Compound	Space group	Case	Functional	Remark	Result	measured
ordered Ge0.25Si0.75	No. 156	at 1 GPa	GGA-PBEsol	without LO-TO splitting	highest zone-center phonon 496 cm-1	Ge0.25Si0.75 (diamond-type random alloy, Fd-3m): highest zone-centre phonon 502 cm⁻¹ (film, 300 K, Raman scattering)
ordered Co2Si0.75Ge0.25	No. 6	+1.5% biaxial strain in the (001) plane	RPBE	-	magnetic moment 0.34 μB/atom	-
Co1 Rh1	No. 187	+2.4% biaxial strain in the (10-10) plane, other dimensions held	vdW-DF	-	calculated band gap 0.00 eV	-
FeAl	Pm-3m	+1.6% biaxial strain in the (001) plane, other dimensions held	r²SCAN	-	calculated band gap 0.00 eV	unstrained FeAl (Pm-3m): band gap 0 eV (metallic, no gap)
Bi3 In4 Sb1	No. 107	-	GGA-PBE	-	density 8.086 g/cm³; mean distance to the nearest neighbour 3.105 Å	-
W2Mo2S3Te5	Pm	+1.5% uniaxial strain along [100], other dimensions held	optB88-vdW	-	electron effective mass 0.71 m_e	-
Co3 Cu3 Ni1 Zn1	No. 187	at 8 GPa	r²SCAN	-	magnetic moment 0.68 μB/atom	-
SnSiGe2	R3m	-	PET-OMAD-S (machine-learned potential)	-	volume 24.7 Å³/atom	-
B1 Ga1 P2	No. 160	-	SCAN	-	electron effective mass 0.32 m_e	-
Ge2 N4 Si1 Zr1	No. 82	-	r²SCAN	doubtful	formation energy -0.25 eV/atom	-
Al3 O6 Sc1	No. 8	+3.6% biaxial strain in the (100) plane, other dimensions held	vdW-DF-cx	-	calculated smallest direct gap 4.107 eV	-
Al1 Ga1 In1 S6 Sc1	No. 146	-1% biaxial strain in the (11-20) plane	PET-OMAD-S+D3(BJ) (machine-learned potential)	-	volume 18.6 Å³/atom	-
Mn2STe	P-6m2	+2.4% shear strain between [11-20] and [0001]	GGA-PBE	-	mean distance to the nearest neighbour 2.605 Å; shortest distance from Te to its first shell of neighbours 2.816 Å; longest distance from Te to its first shell of neighbours 2.824 Å	-
ordered Sn0.5Si0.5O2	No. 12	-	SevenNet-l3i5 (machine-learned potential)	-	volume 10.2 Å³/atom	-
Pt2 Rh1	No. 164	+1.5% biaxial strain in the (0001) plane	CHGNet 0.3.0 (machine-learned potential)	without LO-TO splitting	highest zone-center phonon 164 cm-1	-
Mn1 Pt6 Si1	No. 123	-	MACE-MPA-0 (machine-learned potential)	not the ground state	highest zone-centre vibration of the computed cell 221.0 cm⁻¹	-
Ge1 Si2	No. 164	-1.2% biaxial strain in the (0001) plane	GGA-PBEsol	-	strain normal to the (0001) plane 0.537 %	-
RbNb2O6	Fd-3m	-	PET-OMat-S (machine-learned potential)	without LO-TO splitting	highest zone-center phonon 789 cm-1	-
AlN	-	sheet, +0.8% uniaxial strain along a shortest lattice vector	GGA-PBEsol	-	electron affinity 2.46 eV	-
As3 Lu1 W1	No. 167	at 8 GPa	GGA-PBEsol	-	lattice constant a 7.106 Å; lattice constant c 13.24 Å; density 10.04 g/cm³; mean distance to the nearest neighbour 2.521 Å; shortest distance from As to its first shell of neighbours 2.462 Å; longest distance from As to its first shell of neighbours 2.754 Å	-
C2 Si1 Zr1	No. 156	-	GGA-PBE	-	formation energy -0.09 eV/atom	-
B2 FeCo	-	-	GGA-PBEsol	-	formation energy -0.04 eV/atom	-
V2Sn2S7Se	Cm	spins ferromagnetic	vdW-DF-cx	-	density of states within about 0.4 eV of the Fermi level 0.490 states/eV per atom; spin polarisation near the Fermi level 39.07 %; largest spin moment on one atom 0.997 μB	-
MoTe2	-	sheet	MS2	-	hole mass (harmonic mean over directions) 0.673 m_e	-